Calculated properties

With DFT-r2SCAN, we obtain for NiIr5Si4 (P3m1) a calculated bandgap of 0.00 eV. With r2SCAN+U, we obtain for Tl2MoBr4 (P4/mmm) a max. atomic moment of 2.89 μB, a magnetic polarization J of 0.00 T and a min(E_non-FM) − EFM of -54 meV per magnetic atom. When CrSBr (orthorhombic FeOCl-type, Pmmn) is measured, the ordered moment is 3.09 μB (for Cr, 1.8 K, neutron powder diffraction). When CrSBr (orthorhombic layered van der Waals, Pmmn) is measured, the saturation moment per atom is 0.9167 μB (single crystal, in a saturating field, magnetization). Calculations on CrSBr (F-43m) with r2SCAN+rVV10 yield a max. atomic moment of 2.81 μB, a magnetic polarization J of 0.53 T and a min(E_non-FM) − EFM of 1 meV per magnetic atom. Calculations on RbLiSiF6 (F-43m, #216) with DFT-HSE06 yield a calculated direct band gap of 9.98 eV. With DFT-r2SCAN, we obtain for LiIrGe (Pnma, #62) a total magnetic moment per atom of 0.00 μB per atom. With DFT-r2SCAN, we obtain for RbSnF3 (P63mc, #186) a mass density of 3.11 g/cm³, an energy above the convex hull of competing phases of 93 meV per atom and a cohesive energy of 3.94 eV atom⁻¹. Calculations on MnRuO4 (P21/c, #14) (transition: Néel) with r2SCAN linear response yield a Weiss constant θ from linear-response Jij of -556 K. Calculations on CaMn3O6 (R-3, #148) with DFT-r2SCAN yield an enthalpy of formation of -2.31 eV atom⁻¹.